{"formula": "GaS", "sg": "R-3m, no. 166", "case": "P = 4 GPa", "expt.": "GaS (P63/mmc) at ambient pressure: volume 21.57 Å³/atom (diffraction)", "xc": "HSE06+D3", "volume [Å³ per atom]": 19.7}
{"formula": "BaSrAu2Sn", "sg": "C2, no. 5", "case": "Imm2 configuration, 100% heteroatomic pairs", "xc": "PET-MAD-S 1.6 (machine-learned potential)", "volume [Å³ per atom]": 28.9}